{"formula": "AgIn", "sg": "P-6m2", "case": "+4.5% biaxial strain in the (0001) plane, other dimensions held", "xc": "DFT-PBE", "lowest zone-center optical phonon frequency (negative if imaginary) [1/cm]": 55.91}
{"formula": "tungsten mononitride", "sg": "P6₃mc, No. 186", "case": "biaxially strained by -3.6% in the (0001) plane", "xc": "PET-MAD-S 1.6 (machine-learned potential)", "lowest zone-center optical phonon frequency (negative if imaginary) [1/cm]": 84.62}
{"formula": "B₄PAsSb₂", "sg": "Pm, No. 6", "xc": "PET-OMat-S (machine-learned potential)", "lowest zone-center optical phonon frequency (negative if imaginary) [1/cm]": 121.1}
{"formula": "PbLi₃", "sg": "Fm3̄m, No. 225", "case": "in the Li₃Ge lattice", "xc": "PET-OMAD-S (machine-learned potential)", "lowest zone-center optical phonon frequency (negative if imaginary) [1/cm]": 257.9}
{"formula": "Ni₂STe", "sg": "P6̄m2, No. 187", "xc": "SevenNet-l3i5 (machine-learned potential)", "lowest zone-center optical phonon frequency (negative if imaginary) [1/cm]": -66.90}
{"formula": "TaNbC", "sg": "R3m, No. 160", "xc": "SevenNet-0 (machine-learned potential)", "lowest zone-center optical phonon frequency (negative if imaginary) [1/cm]": 139.0}
{"formula": "Al₆TaTi", "sg": "Cmmm, No. 65", "xc": "PET-MAD-S 1.6 (machine-learned potential)", "lowest zone-center optical phonon frequency (negative if imaginary) [1/cm]": 135.5}
{"formula": "InScN₂", "sg": "R3̄m, No. 166", "xc": "PET-MAD-S 1.6 (machine-learned potential)", "lowest zone-center optical phonon frequency (negative if imaginary) [1/cm]": 155.7}
{"formula": "NbAs", "sg": "I41md", "case": "+2.4% biaxial strain in the (001) plane", "xc": "DFT-r2SCAN", "lowest zone-center optical phonon frequency (negative if imaginary) [1/cm]": 142.5}
{"formula": "lithium formate monohydrate (LiCH₃O₃)", "xc": "MACE-MPA-0+D3(BJ) (machine-learned potential)", "lowest zone-center optical phonon frequency (negative if imaginary) [1/cm]": 43.95}
{"formula": "Cd₄S₃Se", "sg": "Pmm2, No. 25", "case": "+1.6% biaxial (001) strain at constant perpendicular cell length", "xc": "DFT-PBE", "lowest zone-center optical phonon frequency (negative if imaginary) [1/cm]": 44.44}
{"formula": "TiSiC₂", "sg": "P3m1, No. 156", "xc": "MACE-MPA-0 (machine-learned potential)", "lowest zone-center optical phonon frequency (negative if imaginary) [1/cm]": 69.63}
{"formula": "Mo₃W₄", "sg": "Fmm2, No. 42", "xc": "EAM (force field)", "lowest zone-center optical phonon frequency (negative if imaginary) [1/cm]": 57.02}
{"formula": "4H-ZnS", "sg": "P63mc", "case": "-0.75% biaxial strain in the (0001) plane", "xc": "PET-OMat-S (machine-learned potential)", "lowest zone-center optical phonon frequency (negative if imaginary) [1/cm]": 56.84}
{"formula": "dhcp aluminium", "xc": "DFT-PBE", "lowest zone-center optical phonon frequency (negative if imaginary) [1/cm]": 79.82}
{"formula": "ZnPdMg₂", "sg": "P4/mmm, No. 123", "case": "-1% strain applied along the [110] axis", "xc": "PET-OMat-S (machine-learned potential)", "lowest zone-center optical phonon frequency (negative if imaginary) [1/cm]": 98.54}
{"formula": "SnSiSe₄", "sg": "Cmmm, No. 65", "xc": "MACE-MPA-0 (machine-learned potential)", "lowest zone-center optical phonon frequency (negative if imaginary) [1/cm]": -58.60}
{"formula": "CoPtNi2", "sg": "R3m", "xc": "PET-OMat-S (machine-learned potential)", "lowest zone-center optical phonon frequency (negative if imaginary) [1/cm]": 76.86}
{"formula": "epsilon-TiH2", "sg": "I4/mmm", "case": "+0.5% biaxial strain in the (110) plane", "xc": "PET-OMat-S (machine-learned potential)", "lowest zone-center optical phonon frequency (negative if imaginary) [1/cm]": 1053}
{"formula": "PtMoSe₄", "sg": "Cmmm, No. 65", "xc": "SevenNet-l3i5 (machine-learned potential)", "lowest zone-center optical phonon frequency (negative if imaginary) [1/cm]": -52.76}
{"formula": "SbBO₃", "sg": "P2₁/m, No. 11", "xc": "MACE-MPA-0 (machine-learned potential)", "lowest zone-center optical phonon frequency (negative if imaginary) [1/cm]": -76.94}
{"formula": "Ga₃InAs₂Sb₂", "sg": "P3m1, No. 156", "xc": "PET-MAD-S 1.6 (machine-learned potential)", "lowest zone-center optical phonon frequency (negative if imaginary) [1/cm]": 33.96}
{"formula": "CsCl-type nickel monoaluminide", "case": "-1% strain applied along the [111] axis", "xc": "DFT-PBE", "lowest zone-center optical phonon frequency (negative if imaginary) [1/cm]": 292.6}
{"formula": "Zn₃Cd₂S₃Se₂", "sg": "R3m, No. 160", "xc": "PET-MAD-S 1.6 (machine-learned potential)", "lowest zone-center optical phonon frequency (negative if imaginary) [1/cm]": 29.58}
{"formula": "gallium monosulfide", "sg": "P6₃mc, No. 186", "lab value": "GaS (P63/mmc): electronic permittivity = 7.2 (in the basal plane, at 295 K, by far-infrared transmission, on a single crystal)", "xc": "PBE+D3(BJ)", "lowest zone-center optical phonon frequency (negative if imaginary) [1/cm]": 15.52, "relative permittivity εr (electronic contribution, averaged over directions)": 6.538}
{"formula": "AgY", "sg": "Cmcm, No. 63", "xc": "PET-MAD-S 1.6 (machine-learned potential)", "lowest zone-center optical phonon frequency (negative if imaginary) [1/cm]": 87.76}
{"formula": "ScCuCs₂Cl₆", "sg": "P3̄m1, No. 164", "xc": "DFT-PBEsol", "lowest zone-center optical phonon frequency (negative if imaginary) [1/cm]": -25.42}
{"formula": "Co₂Hf", "sg": "Fd3̄m, No. 227", "case": "in the TiCo₂ lattice", "xc": "PET-OMat-S (machine-learned potential)", "lowest zone-center optical phonon frequency (negative if imaginary) [1/cm]": 126.6}
{"formula": "CuPt-ordered GaInP₂", "sg": "R3m, No. 160", "case": "biaxially strained by -2% in the (0001) plane", "xc": "DFT-PBE", "lowest zone-center optical phonon frequency (negative if imaginary) [1/cm]": 63.63}
{"formula": "carborundum", "sg": "P6₃/mmc, No. 194", "xc": "vdW-DF2", "lowest zone-center optical phonon frequency (negative if imaginary) [1/cm]": 26.54}
{"formula": "CuIr₂", "sg": "I4/mcm, No. 140", "xc": "MACE-MPA-0 (machine-learned potential)", "lowest zone-center optical phonon frequency (negative if imaginary) [1/cm]": 64.23}
{"formula": "Al4P2AsSb", "sg": "R3m", "xc": "PET-OMat-S (machine-learned potential)", "lowest zone-center optical phonon frequency (negative if imaginary) [1/cm]": 48.72}